Calculated properties

Compound	Symmetry	System	Method	Remark	Result	lab value
monoclinic strontium dialuminate (SrAl4O7)	C2/c, No. 15	(31-1) facet	r2SCAN	-	E_surf 1.3 J/m^2	-
Y4As3	I-43d	(211) surface	r2SCAN	-	non-dissociative CH4 adsorption energy with the r2SCAN functional -0.22 eV	-
orthorhombic silver indium sulfide	-	vanadium replacing In	r2SCAN, against HSE06's band edges	-	EC − ED 0.93 eV; min(ET − EV, EC − ET) for the deepest defect level 0.67 eV	-
monoclinic tricalcium aluminate (Ca3Al2O6)	P21, No. 4	-	HSE06	-	calculated energy band gap 5.8 eV	-
spinel MgGa2O4	Fd-3m	-	HSE06	-	n-type Fermi surface complexity factor Nv*K* from HSE06 1; me* (HSE06, lightest direction) 0.31 m₀; HSE06 conduction-band effective mass in the heavy-mass direction 0.31 m₀; smallest HSE06-calculated vertical energy difference between the electron band and the next band near the CB edge 2.89 eV; assured electron complexity factor (HSE06) 1; assured m*_DOS,e (HSE06) 0.31 m₀	-
B2 TaRu	Pm-3m	-	r2SCAN	-	maximum magnetic moment on an individual atom 0.51 μ_B; magnetisation μ0M 0.20 T; absolute value of the spin polarization at EF 59 %; FM stabilisation energy against the most favourable competing order 4.6 meV per magnetic atom	-
Nb4BeC2	C2/m	-	r2SCAN	-	theoretical density 7.16 g/cm^3; ΔE vs. competing phases 193 meV atom⁻¹; cohesive energy per atom 6.73 eV per atom; electronic DOS g(EF) 0.50 per eV per atom	-
TbPt2In	P63/mmc	(10-12) surface	r2SCAN	on (10−12), O next to Tb, H to Pt	r2SCAN energy of H2O fragments coadsorbed on neighboring sites -1.82 eV	-
tetragonal Hg2Cd2ZnTe5	I-4m2, No. 119	Ag(i) defect	r2SCAN+rVV10	-	lattice volume expansion due to a single silver interstitial 19.8 Å3; net cell magnetic moment change ΔM for one added Ag atom 0.00 μ_B	-
orthorhombic MnRhGe	Pnma, No. 62	-	r2SCAN	-	transport spin polarisation Pt (negative for minority spin) 53 %; ωp,min over all directions 3.06 eV; ħω_p (largest principal component) 3.09 eV; resistivity–mean free path product 25.9 10⁻¹⁶ Ω m²; (ρλ)_min (best transport axis) 25.0 10⁻¹⁶ Ω m²; resistivity scaling figure of merit ρ0 × λ (worst axis) 27.7 10⁻¹⁶ Ω m²	-
perovskite-type YRh3B	Pm-3m, No. 221	-	r2SCAN	-	E_f -0.8 eV per atom	-
cubic ordered Mg0.5Cd0.5Ag	Fm-3m, No. 225	(110) facet, slab: large	r2SCAN	-	energy of hydrogen adsorption with the regularized-restored SCAN (r²SCAN) functional -0.045 eV; ΔE_CO* (r2SCAN) -0.42 eV; r²SCAN adsorption energy difference ΔE_H − ΔE_CO 0.37 eV	-
chalcopyrite cadmium silicon arsenide	I-42d, No. 122	(110) facet	r2SCAN	on (110), next to As and Cd	dissociative adsorption barrier of gas-phase H2 (r2SCAN) 0.854 eV; r2SCAN energy of H2 fragments coadsorbed on neighboring sites 0.70 eV; H2 dissociation TS energy (r2SCAN) 0.85 eV	-
tetragonal Ag2InGaS4	I-4, No. 82	(110) facet	r2SCAN	-	E_surf 0.8 J/m^2	-
tetragonal MgGa2SnAs4	I-42m, No. 121	-	r2SCAN	-	shear modulus of elasticity 33 GPa; Young's modulus (Y) 85 GPa	-
Cd3ZnTe4	I-42m	-	r2SCAN+rVV10	-	magnetic moment 0.0 μB/atom	-
Ti4TaIr	P4/mmm	(110) surface	r2SCAN	-	E_surf 2.0 J/m^2	-
ZrTi2C2	R-3m	-	LDA	-	E_f -0.7 eV per atom	-
PrNiSi2	Cmcm	(131) surface	RPBE	-	ΔE_H (RPBE) -0.13 eV; ΔE_S (RPBE) -1.85 eV; RPBE adsorption energy difference E_ads(H) − E_ads(S) 1.71 eV	-
tetragonal CuIn3P2Te2	P-4m2, No. 115	-	derived from HSE06, and from the study of doping limits (r2SCAN+rVV10, against HSE06's band edges)	-	energy difference between the n-type and p-type doping limits 0.65 eV	-
trigonal Zr6ON2	P-31m, No. 162	-	r2SCAN+rVV10	-	average surface energy of the equilibrium crystal shape 2.06 J/m^2; percentage of total facet area from the dominant form in the equilibrium morphology 38 %; flatness of the equilibrium crystal shape 1; elongation of the Wulff shape 1.07; sphericity of the Wulff shape 0.95; formation energy of a 5-nanometer particle -1.351 eV per atom	-
orthorhombic LiCa2Cu2	Cmmm, No. 65	-	r2SCAN+rVV10	-	magnetic moment 0.0 μB/atom	-
WRu5	P-62m	-	r2SCAN	-	bulk modulus K 336 GPa	-
orthorhombic In2WO6	P212121, No. 19	-	HSE06	-	mean atomic volume 12 Å^3/atom	-
wurtsalt ZnZrN2	-	-	r2SCAN	-	minimum site-exchange energy of two unlike atoms 1.24 eV	-
monoclinic Y4Co4Ga	C2/m, No. 12	-	a learned potential, on slabs that it relaxed and DFT didn't	-	Wulff-averaged surface energy from slabs optimized by a machine learning interatomic potential without DFT relaxation 1.51 J/m^2; area fraction of the dominant facet family in the Wulff shape (MLIP-relaxed slabs, no DFT relaxation) 15 %; Wulff shape flatness (MLIP-relaxed slabs, no DFT relaxation) 1.159; elongation of the Wulff construction from slabs optimized with a machine learning interatomic potential but not with DFT 1.05; equilibrium morphology sphericity (slabs optimised by ML potential, not by DFT) 0.96	-
monoclinic MnPt11Ge24	P2/m, No. 10	-	PBEsol	-	shear modulus of elasticity 57 GPa; Young's modulus (Y) 149 GPa	-
tetragonal Hf5Sb9	P4/n, No. 85	-	r2SCAN	-	mean atomic volume 24 Å^3/atom	-
hexagonal Y3NiAl3Ge2	P-62m, No. 189	-	r2SCAN	-	mean atomic volume 19 Å^3/atom	volume 19.31 Å³/atom (diffraction)
orthorhombic CaPt3O6	Cmmm, No. 65	-	r2SCAN+rVV10	-	E_f -1.3 eV per atom	-
Cu4CdZnSi2S8	P-42m	-	HSE06	-	HSE06 hole complexity factor 1.6; smallest principal hole effective mass (HSE06) 1.01 m₀; HSE06 hole effective mass along the heaviest direction 1.05 m₀; minimum vertical separation between the two highest valence bands near the VBM (HSE06) 0.02 eV; assured valence-band Fermi surface complexity factor Nv*K* from HSE06 1.5; assured m*_DOS,h (HSE06) 1.38 m₀	-
Sm2MgSe4	Fd-3m	(111) surface	r2SCAN+rVV10	-	E_surf 0.8 J/m^2	-